Relaxed structures from a DFT study of InN (P63mc) with Se on 2.78% of the N sites (8.9×10²⁰ cm⁻³); periodic array of neutral dopants, at the undoped r2SCAN lattice

They can include metastable forms, forms that only their symmetry keeps from distorting, and reference structures, such as a clean host or a free molecule. Many lattices were held, and may come from another functional.

A doped cell (36 In, 35 N and 1 Se atoms), relaxed in r2SCAN on the undoped crystal's lattice:
72
Lattice="5.3212 -9.2165 0 -5.3212 -9.2165 0 0 0 -11.4437" pbc="T T T"
Se 0 -16.385 -9.36
N -1.8 -13.285 -9.302
N 1.801 -13.285 -9.302
N -3.537 -10.277 -9.301
N 3.538 -10.278 -9.302
N 0 -10.24 -9.284
N -1.737 -7.158 -9.302
N 1.737 -7.159 -9.302
N 0 -4.096 -9.281
In -1.773 -11.265 -8.602
In 1.774 -11.264 -8.602
In 0 -8.192 -8.602
In -1.769 -5.117 -8.595
In 1.769 -5.118 -8.595
In 0.001 -2.053 -8.595
In 0.001 -14.01 -8.449
In -3.263 -8.356 -8.448
In 3.264 -8.356 -8.448
N -1.768 -11.262 -6.436
N 1.77 -11.262 -6.436
N 0 -8.198 -6.436
N -1.769 -5.118 -6.433
N 1.771 -5.119 -6.433
N 0.001 -2.052 -6.432
N 0.001 -14.302 -6.337
N -3.516 -8.21 -6.335
N 3.517 -8.211 -6.336
In 0 -16.385 -5.744
In -1.811 -13.293 -5.707
In 1.812 -13.292 -5.708
In -3.548 -10.284 -5.706
In 3.55 -10.285 -5.707
In 0.001 -10.241 -5.728
In -1.736 -7.145 -5.706
In 1.737 -7.146 -5.706
In 0.001 -4.096 -5.728
N 0.001 -16.385 -3.552
N -1.804 -13.296 -3.561
N 1.805 -13.296 -3.561
N -3.547 -10.276 -3.56
N 3.549 -10.276 -3.561
N 0.001 -10.241 -3.562
N -1.743 -7.15 -3.559
N 1.744 -7.151 -3.56
N 0.001 -4.096 -3.561
In 0.001 -14.287 -2.972
In -3.503 -8.218 -2.971
In 3.504 -8.218 -2.972
In -1.766 -11.261 -2.852
In 1.768 -11.261 -2.853
In 0 -8.201 -2.853
In -1.763 -5.114 -2.852
In 1.764 -5.115 -2.853
In 0.001 -2.059 -2.852
N 0 -14.282 -0.805
N -3.501 -8.219 -0.803
N 3.501 -8.219 -0.805
N -1.772 -11.263 -0.691
N 1.773 -11.263 -0.692
N 0 -8.195 -0.692
N -1.774 -5.12 -0.687
N 1.775 -5.121 -0.687
N 0.001 -2.046 -0.686
In 0 -16.384 -0.499
In -1.767 -13.316 -0.03
In 1.768 -13.316 -0.03
In -3.546 -10.232 -0.028
In 0 -10.241 -0.01
In 3.547 -10.232 -0.029
In -1.78 -7.172 -0.029
In 1.78 -7.173 -0.03
In 0.001 -4.096 0
